1. Rh3MgB in Imm2, no. 44: r²SCAN volume per atom 13 Å³ per atom
2. C10H18 in P21/c, no. 14: r2SCAN+rVV10 volume per atom 8 Å³ per atom; vs experiment: volume 7.68 Å³/atom (100 K, diffraction)